Calculated properties

TaV3O8 in Cmmm was studied in SevenNet-l3i5 (machine-learned potential) (remark: without LO-TO splitting), where its highest-frequency Γ mode without LO–TO splitting equals 805 1/cm.

Within PET-OMAD-S (machine-learned potential), tetragonal tungsten trioxide in P4/ncc (-3% biaxial strain in the (100) plane) is found to have a cell volume per atom of 13.0 Å³/atom. Experimentally, unstrained WO3 (P4/ncc) has a volume of 13.74 Å³/atom (diffraction).